hcp Os; r²SCAN; rigidity modulus μ of the isotropic aggregate: 280 GPa; polycrystalline elastic modulus E: 691 GPa; Poisson's ratio (polycrystalline average): 0.232; C11: 786 GPa; C12: 240 GPa; C13: 235 GPa; vs observed: shear modulus 275.2 GPa (single crystal, Hill average of measured single-crystal constants), Young's modulus 675.2 GPa (single crystal, Hill average of measured single-crystal constants), Poisson's ratio 0.25 (hcp), C11 749.5 GPa (single crystal, 300 K), C12 229.9 GPa (single crystal, 300 K), C13 217.8 GPa (single crystal, 300 K)
fluorite-type PbF2; GGA-PBEsol; rigidity modulus μ of the isotropic aggregate: 24.1 GPa; polycrystalline elastic modulus E: 65.3 GPa; Poisson's ratio (polycrystalline average): 0.357; C11: 112 GPa; C12: 58.3 GPa; C13: 58.3 GPa; vs observed: shear modulus 22.43 GPa (fluorite, single crystal, 298 K, Hill average of single-crystal constants, resonance), Young's modulus 60.6 GPa (β), Poisson's ratio 0.333 (fluorite, single crystal, 300 K, Hill average of single-crystal constants, ultrasonic pulse), C11 93.4 GPa (CaF2 type, single crystal, 298 K), C12 47.2 GPa (fluorite, single crystal)
B2 YMg (space group Pm-3m); HSE; rigidity modulus μ of the isotropic aggregate: 27.0 GPa; polycrystalline elastic modulus E: 67.4 GPa; Poisson's ratio (polycrystalline average): 0.247; C11: 60.9 GPa; C12: 36.3 GPa; C13: 36.3 GPa; vs observed: shear modulus 26.8 GPa (Voigt average from measured stiffnesses), C11 53.3 GPa, C12 36.4 GPa
rock-salt CaTe; rev-vdW-DF2; rigidity modulus μ of the isotropic aggregate: 25.8 GPa; polycrystalline elastic modulus E: 63.5 GPa; Poisson's ratio (polycrystalline average): 0.231; C11: 92.5 GPa; C12: 12.8 GPa; C13: 12.8 GPa
half-Heusler CoTiSb (space group F-43m, No. 216); r2SCAN+D3; rigidity modulus μ of the isotropic aggregate: 88.4 GPa; polycrystalline elastic modulus E: 224 GPa; Poisson's ratio (polycrystalline average): 0.267; C11: 301 GPa; C12: 90.3 GPa; C13: 90.3 GPa; vs observed: Young's modulus 196 GPa (sound velocities)
ε-FeSi (space group P213); r²SCAN; rigidity modulus μ of the isotropic aggregate: 134 GPa; polycrystalline elastic modulus E: 328 GPa; Poisson's ratio (polycrystalline average): 0.222; C11: 367 GPa; C12: 112 GPa; C13: 112 GPa; vs observed: shear modulus 116.5 GPa (ultrasonic interferometry with synchrotron X-rays), Young's modulus 310 GPa, C11 316.7 GPa (single crystal, 300 K), C12 113 GPa (single crystal, 300 K)
rock-salt EuTe (space group Fm-3m, No. 225); vdW-DF3-opt2; rigidity modulus μ of the isotropic aggregate: 25.9 GPa; polycrystalline elastic modulus E: 63.4 GPa; Poisson's ratio (polycrystalline average): 0.223; C11: 107 GPa; C12: 3.6 GPa; C13: 3.6 GPa; vs observed: C11 93.6 GPa (single crystal, 77.6 K, ultrasonic velocities), C12 6.7 GPa (single crystal, 77.6 K, ultrasonic velocities)
CaCu5-type Ni5La; B3LYP; rigidity modulus μ of the isotropic aggregate: 46.0 GPa; polycrystalline elastic modulus E: 122 GPa; Poisson's ratio (polycrystalline average): 0.325; C11: 182 GPa; C12: 108 GPa; C13: 68.3 GPa; vs observed: shear modulus 55.5 GPa (single crystal), Young's modulus 162.8 GPa (0 K, resonant ultrasound), Poisson's ratio 0.31 (ultrasound), C11 190 GPa (hexagonal), C12 96.9 GPa (hexagonal), C13 84.8 GPa (hexagonal)
orthorhombic PbFeO4B (space group Pnma, No. 62); optB88-vdW; rigidity modulus μ of the isotropic aggregate: 38.5 GPa; polycrystalline elastic modulus E: 98.7 GPa; Poisson's ratio (polycrystalline average): 0.281; C11: 76.2 GPa; C12: 37.8 GPa; C13: 67.6 GPa
bcc Ta; PBE+D3; rigidity modulus μ of the isotropic aggregate: 71.3 GPa; polycrystalline elastic modulus E: 192 GPa; Poisson's ratio (polycrystalline average): 0.345; C11: 284 GPa; C12: 168 GPa; C13: 168 GPa; vs observed: shear modulus 69.2 GPa (bcc), Young's modulus 186 GPa (wire), Poisson's ratio 0.342 (fiber), C11 267 GPa (single crystal, 300 K), C12 158 GPa (bcc, single crystal)
wulfenite (MoPbO4) (space group I4_1/a, No. 88); vdW-DF3-opt2; rigidity modulus μ of the isotropic aggregate: 26.8 GPa; polycrystalline elastic modulus E: 71.7 GPa; Poisson's ratio (polycrystalline average): 0.338; C11: 112 GPa; C12: 69.0 GPa; C13: 53.2 GPa; vs observed: shear modulus 24.5 GPa (wulfenite, single crystal, 298 K, isotropic average), Young's modulus 66 GPa, Poisson's ratio 0.35, C11 107.2 GPa (single crystal), C12 68 GPa (ultrasound velocities), C13 52.8 GPa (experiment of Coquin 1971)
hP12-WB2 (space group P63/mmc); BLYP; rigidity modulus μ of the isotropic aggregate: 191 GPa; polycrystalline elastic modulus E: 472 GPa; Poisson's ratio (polycrystalline average): 0.233; C11: 540 GPa; C12: 134 GPa; C13: 184 GPa
cubic V3Si; revPBE+D3; rigidity modulus μ of the isotropic aggregate: 68.3 GPa; polycrystalline elastic modulus E: 186 GPa; Poisson's ratio (polycrystalline average): 0.360; C11: 290 GPa; C12: 188 GPa; C13: 188 GPa; vs observed: Young's modulus 213 GPa (ultrasonic), Poisson's ratio 0.298, C11 287.3 GPa (A15, single crystal, 298 K), C12 120.9 GPa (A15, single crystal, 298 K)
cubic K2CdC4N4 (space group Fd-3m, No. 227); HSEsol; rigidity modulus μ of the isotropic aggregate: 3.47 GPa; polycrystalline elastic modulus E: 9.72 GPa; Poisson's ratio (polycrystalline average): 0.399; C11: 22.0 GPa; C12: 13.1 GPa; C13: 13.1 GPa
MgO; r2SCAN+rVV10; rigidity modulus μ of the isotropic aggregate: 138 GPa; polycrystalline elastic modulus E: 326 GPa; Poisson's ratio (polycrystalline average): 0.180; C11: 321 GPa; C12: 94.3 GPa; C13: 94.3 GPa; vs observed: shear modulus 131 GPa (periclase, 298 K, isotropic aggregate (VRH)), Young's modulus 310 GPa (at room temperature, on a single crystal), Poisson's ratio 0.18 (rock salt, 293 K), C11 294 GPa (periclase, single crystal, 298 K, adiabatic), C12 95.1 GPa (293 K)
Cu; rVV10; rigidity modulus μ of the isotropic aggregate: 49.0 GPa; polycrystalline elastic modulus E: 132 GPa; Poisson's ratio (polycrystalline average): 0.343; C11: 174 GPa; C12: 123 GPa; C13: 123 GPa; vs observed: shear modulus 46 GPa (298 K, annealed), Young's modulus 124 GPa (bulk), Poisson's ratio 0.35 (fcc, 293 K), C11 168 GPa (single crystal, 300 K), C12 121 GPa (fcc, single crystal, 298 K)
gray As (space group R-3m, No. 166); GGA-PBE; rigidity modulus μ of the isotropic aggregate: 24.9 GPa; polycrystalline elastic modulus E: 61.5 GPa; Poisson's ratio (polycrystalline average): 0.235; C11: 121 GPa; C12: 41.6 GPa; C13: 27.2 GPa; vs observed: Young's modulus 39 GPa, C11 123.6 GPa (295 K, quoted from Pace et al.), C12 30.3 GPa (trigonal, single crystal, 298 K), C13 62.3 GPa (295 K, quoted from Pace et al.)
cubic VN; HSEsol; rigidity modulus μ of the isotropic aggregate: 201 GPa; polycrystalline elastic modulus E: 489 GPa; Poisson's ratio (polycrystalline average): 0.216; C11: 700 GPa; C12: 79.4 GPa; C13: 79.4 GPa; vs observed: shear modulus 142 GPa (NaCl type), Young's modulus 380 GPa (cubic, 298 K); VN (Fm-3m): Poisson's ratio 0.256 (film, VRH average of measured elastic constants), C11 533 GPa (film, line-focus acoustic microscopy); VN (cubic, Fm-3m): C12 142 GPa (epitaxial single-crystal film on MgO(001), 2.6 um thick, SAW velocity directional variation)
rhombohedral Bi2Se3; vdW-DF2; rigidity modulus μ of the isotropic aggregate: 15.3 GPa; polycrystalline elastic modulus E: 38.3 GPa; Poisson's ratio (polycrystalline average): 0.255; C11: 66.7 GPa; C12: 19.0 GPa; C13: 14.6 GPa; vs observed: Bi2Se3 (R-3m): Young's modulus 58.6 GPa (thin film on sapphire, approximate value)
chalcopyrite InCuSe2 (space group I-42d, No. 122); revPBE+D3; rigidity modulus μ of the isotropic aggregate: 20.2 GPa; polycrystalline elastic modulus E: 54.7 GPa; Poisson's ratio (polycrystalline average): 0.353; C11: 77.2 GPa; C12: 54.5 GPa; C13: 54.6 GPa; vs observed: shear modulus 21.81 GPa (polycrystal, 295 K, from pulse-echo speeds of sound), Young's modulus 68.8 GPa (chalcopyrite, ultrasound), Poisson's ratio 0.35 (polycrystal, 295 K, from pulse-echo speeds of sound)
layered CoLiO2 (space group R-3m, No. 166); HSE06+D3; rigidity modulus μ of the isotropic aggregate: 117 GPa; polycrystalline elastic modulus E: 288 GPa; Poisson's ratio (polycrystalline average): 0.235; C11: 443 GPa; C12: 115 GPa; C13: 75.0 GPa; vs observed: shear modulus 80 GPa (pulse-echo ultrasound), Young's modulus 191 GPa (nanoindentation), Poisson's ratio 0.24 (pulse-echo ultrasound)
tetragonal TbB4 (space group P4/mbm, No. 127); GGA-PBE; rigidity modulus μ of the isotropic aggregate: 145 GPa; polycrystalline elastic modulus E: 342 GPa; Poisson's ratio (polycrystalline average): 0.184; C11: 445 GPa; C12: 78.8 GPa; C13: 36.1 GPa
rutile MgF2 (space group P4_2/mnm, No. 136); RPBE; rigidity modulus μ of the isotropic aggregate: 46.4 GPa; polycrystalline elastic modulus E: 117 GPa; Poisson's ratio (polycrystalline average): 0.259; C11: 113 GPa; C12: 64.9 GPa; C13: 50.5 GPa; vs observed: shear modulus 53.9 GPa, Young's modulus 138 GPa (298 K), Poisson's ratio 0.27, C11 138 GPa (single crystal), C12 90.03 GPa (single crystal, 300 K), C13 62 GPa (single crystal)
titanite-type CaSi2O5 (space group C2/c, No. 15); rVV10; rigidity modulus μ of the isotropic aggregate: 64.7 GPa; polycrystalline elastic modulus E: 172 GPa; Poisson's ratio (polycrystalline average): 0.326; C11: 249 GPa; C12: 84.9 GPa; C13: 87.3 GPa